First-principles data

ordered Ga0.5Al0.5Sb0.25As0.75 [Amm2] ([010] axis strained uniaxially by +1.5%) was studied in BLYP+D3(BJ), where its computed band gap equals 0.37 eV.

Within PBE0, GeSi7 [Amm2] (+1% biaxial strain in the (100) plane) is found to have a computed band gap of 1.73 eV.

In experiments on As2 Pt2 Sr1 (P4/nmm), the band gap is 0 eV (CaBe2Ge2 type, a metal, no gap). Within r²SCAN, As2 Pt2 Sr1 [P4/nmm] is found to have a computed band gap of 0.00 eV.

Within DFT-LDA, In2 N1 Sb1 [P-4m2] (remark: doubtful: it includes the strain energy of another functional's geometry) is found to have an energy of formation of 0.20 eV per atom.

Within GGA-PBE, O6 Sc2 Sr1 Zr1 [P4/mmm] (fixed SrSc2TiO6 cell) is found to have a computed band gap of 1.41 eV.

As1 K1 Mg1 [P4/nmm] ((100) plane strained biaxially by +1.5%) was studied in PW91 (remark: without LO-TO splitting), where its top optical phonon equals 301 cm⁻¹.

ordered In0.25Ga0.75As [Amm2] ((001) plane strained biaxially by +1.5%) was studied in GGA-PBEsol, where its volume equals 24.4 Å³ per atom.

Within GGA-PBE, L12 Pt3Zn ([001] axis strained uniaxially by +3%) is found to have a density of states within about 0.2 eV of the Fermi level of 0.900 states/eV per atom, an energy relative to the unstrained cell of 5.490 meV/atom and a uniaxial stress, positive in tension of 4.095 GPa.

BaAl2 [Fd-3m] (on the lattice of CaAl2) was studied in SevenNet-l3i5 (machine-learned potential), where its bulk modulus equals 106 GPa.

C1 Ge2 Sn1 V2 [I-4m2] was studied in r²SCAN+rVV10, where its density of states within about 0.2 eV of the Fermi level equals 0.605 states/eV per atom.

Experimentally, Ga1.5Al0.5O3 (alloy, monoclinic beta, C2/m) has a band gap of 5.15 eV (film, XPS energy loss onset). ordered Ga1.5Al0.5O3 [R3] was studied in revPBE, where its computed smallest direct gap equals 2.923 eV.

Cr1 O3 Tm1 [Pnma] was studied in PBE+U, where its volume equals 11.1 Å³ per atom.

Within GGA-PBE, S3 W1 [P4/ncc] is found to have a hole mass (harmonic mean over directions) of 0.991 m_e.

Within GGA-PBE, B4 La2 Pt3 Ru3 [P6/mmm] ((10-10) plane strained biaxially by -3%) is found to have a density of states within about 0.4 eV of the Fermi level of 0.414 states/eV per atom.

quartz (SiO2) [P3_121] ((0001) plane strained biaxially by +2%) was studied in non-SCC DFTB (tight binding), where its energy relative to the unstrained cell equals 2.231 meV/atom and its mean in-plane stress, positive in tension equals 1.399 GPa.

In experiments on Ge1 Hf1 O4 (I41/a), the volume is 10.34 Å³/atom (diffraction). Within GGA-PBEsol, Ge1 Hf1 O4 [F-43m] is found to have a volume of 25.1 Å³ per atom.

Within GGA-PBEsol, orthorhombic MgSnN2 (remark: without LO-TO splitting) is found to have a top optical phonon of 650 cm⁻¹.

Within PET-OMat-S (machine-learned potential), Al2 As7 Ga2 In3 [R3m] ((0001) plane strained biaxially by -0.5%) is found to have an energy relative to the unstrained cell of 0.513 meV/atom and a mean in-plane stress, positive in tension of -0.622 GPa.

In experiments on TiH2 (Fm-3m), the volume is 7.42 Å³/atom (diffraction). delta-TiH2 [Fm-3m] was studied in DFT-LDA, where its volume equals 6.8 Å³ per atom.

Within SevenNet-l3i5 (machine-learned potential), Cu2 Mg1 [Fd-3m] (at 15 GPa) is found to have a lowest optical phonon at the zone centre (negative if imaginary) of 83.38 cm⁻¹.

In the lab, BP (F-43m) shows a band gap of 2.0 eV (zinc blende). zinc-blende BP was studied in HSE06@PBE, where its computed band gap equals 1.96 eV.

trigonal IrTe2 was studied in WC (remark: doubtful), where its mean Fermi velocity equals 5.798 10⁵ m/s.

Within r²SCAN, ordered Sr0.5Ca0.5RuO3 [Imm2] ([100] axis strained uniaxially by +1%) is found to have a density of states within about 0.2 eV of the Fermi level of 0.276 states/eV per atom, a spin polarisation near the Fermi level of -99.70 % and a largest spin moment on one atom of 1.455 μB.

Within PET-OMat-S (machine-learned potential), half-Heusler LiCdP [F-43m] is found to have a volume of 19.2 Å³ per atom.